1. Na2NiGe (Cmcm): DFT-r2SCAN ρ 3.54 g/cm³, cohesive energy of the solid 2.66 eV/atom, density of states at the Fermi level 0.265 per eV per atom
2. Sr4MnO5 (P3m1): r²SCAN+U atomic volume 16.6 Å^3/atom
3. BaZnBr4 (I-42m): r²SCAN+rVV10 atomic volume 33.7 Å^3/atom
4. KLiN2 (P42/mmc): DFT-PBE total magnetic moment per atom 0.09 Bohr magnetons per atom
5. Zn(OH)2 (Cmc21): r²SCAN+rVV10 atomic volume 8.1 Å^3/atom [experiment: Zn(OH)2 (P212121): volume = 10.65 Å³/atom (50 K, diffraction)]
6. NaOsO3 (Pnma): DFT-r2SCAN ρ 8.03 g/cm³, formation energy with respect to competing phases 7 meV atom⁻¹, cohesive energy of the solid 4.98 eV/atom
7. Mn4Fe11Ga5 (P4/m): DFT-r2SCAN atomic volume 12.5 Å^3/atom
8. beta-MgCl2: QSGW QSGW direct band gap 9.67 eV [experiment: MgCl2 (R-3m): band gap = 9.2 eV]
9. MnCl2 (P2/m): DFT-PBE largest local moment 4.33 μ_B, Js 0.28 T, FM stabilisation energy against the most favourable competing order -48 meV per magnetic atom
10. delafossite CuGaO2: AFQMC on cohesion (against r²SCAN) auxiliary-field quantum Monte Carlo correction to the cohesive energy 0.00 eV/atom
11. Pb2MgF6 (Fmm2): DFT-r2SCAN total magnetic moment per atom 0.00 Bohr magnetons per atom
12. LiI (P3m1): DFT-HSE06 atomic volume 32.6 Å^3/atom [experiment: LiI (Fm-3m): volume = 27.00 Å³/atom (diffraction)]
13. Ra2TiReO6 (P4mm): r²SCAN+U calculated minimum direct band gap 1.35 eV
14. Bi2Hf5S13 (C2/m): r²SCAN+rVV10 total magnetic moment per atom 0.00 Bohr magnetons per atom
15. Th6GeSi2 (I4/mcm): DFT-r2SCAN calculated energy gap 0.00 eV
16. ZrPdAl (P-62m): DFT-r2SCAN bulk modulus K 146 GPa
17. Li4CuAlGe2 (I-42d): DFT-PBE ρ 3.83 g/cm³, formation energy with respect to competing phases 7 meV atom⁻¹, cohesive energy of the solid 2.92 eV/atom, density of states at the Fermi level 0.03 per eV per atom
18. Tl2MnO4 (C2/m), double counting: following, kelvin: 600: PBEsol+DMFT at 600 K with no U on the anions proportion of states on the magnetic ions at the poorer edge of the DMFT band gap, defined as 0 if the gap is absent or set by a broad band 0.0 %
19. RbSrF3 (Pnma): DFT-r2SCAN E_form -3.66 eV/atom
20. BaMn3O4 (Ama2): r²SCAN+U ρ 4.91 g/cm³
21. V4WGaC4 (P-6m2): DFT-r2SCAN rigidity modulus 193 GPa, Young's modulus E 463 GPa
22. NSOF5 (Pm): r²SCAN+D4 atomic volume 14.0 Å^3/atom
23. HfVF6 (Fm-3m): r²SCAN+U atomic volume 16.9 Å^3/atom [experiment: volume = 16.25 Å³/atom (diffraction)]
24. BaHF3 (P21/m): r²SCAN+rVV10 ρ 4.73 g/cm³, formation energy with respect to competing phases -42 meV atom⁻¹, cohesive energy of the solid 4.72 eV/atom [experiment: BaHF3 (phase not stated): density = 4.603 g/cm³]